Simulation summary

Y$_{5}$Se$_{2}$S$_{5}$ (No. 12) was studied in DFT-r2SCAN, where its V$_{zz}$ at the Se nucleus equals 5.73 ×10²¹ V/m² and its EFG asymmetry (Se) equals 0.51.
La$_{2}$MgPd$_{4}$Ge$_{3}$ (No. 115) was studied in DFT-r2SCAN, where its number of 4s electrons per germanium atom in filled states equals 1.4, its centre of gravity of the occupied Ge 4s states with respect to the Fermi energy equals -8.84 eV, its number of 4p electrons per germanium atom in filled states equals 3.0 and its centre of gravity of the occupied Ge 4p states with respect to the Fermi energy equals -2.93 eV.
Y3Sc2Mg (P4/mmm) was studied in DFT-r2SCAN, where its small-sphere absorption in water over the 400–700 nm range equals 21 μm²/μm³ and its small-sphere absorption in water over the 700–1350 nm range equals 7.0 μm²/μm³.
Within DFT-r2SCAN, K$_{3}$Cr$_{11}$S$_{18}$ (No. 12) is found to have a magnetic moment per atom of 0.00 μ_B/atom.
Within DFT-r2SCAN, CrP$_{4}$ (chromium tetraphosphide) (No. 12) is found to have a DOS at the Fermi level of 0.24 per eV per atom.
Within r²SCAN shifted to the HSE06 gap, beta-quartz germanium dioxide (No. 180) is found to have a refractive index extrapolated to infinite wavelength of 1.57, a high-frequency relative permittivity of 2.48, a refractive index at a wavelength of 589 nm of 1.59, a long-wavelength birefringence of 0.006, a birefringence Δn at 589 nm of 0.007 and an Abbe coefficient of 51. When GeO2 (P42/mnm) is measured, the electronic permittivity is 4.4 (along c). When GeO2 (hexagonal, P3121) is measured, the size of the birefringence is 0.04. When GeO2 (quartz, P3121) is measured, the refractive index is 1.735.
Within r²SCAN+rVV10, GeIrS4 (C2/m) is found to have a minimum iridium–sulfur bond distance d$_{min}$ of 2.33 Å and a minimum germanium–sulfur bond distance d$_{min}$ of 2.38 Å.
Within DFT-r2SCAN, Pd$_{5}$Pt$_{2}$Au (No. 12) is found to have a Pd-4d N(E$_{F}$) per eV per Pd atom of 1.33, a Pt-5d N(E$_{F}$) per eV per Pt atom of 1.84 and an Au-5d N(E$_{F}$) per eV per Au atom of 0.45.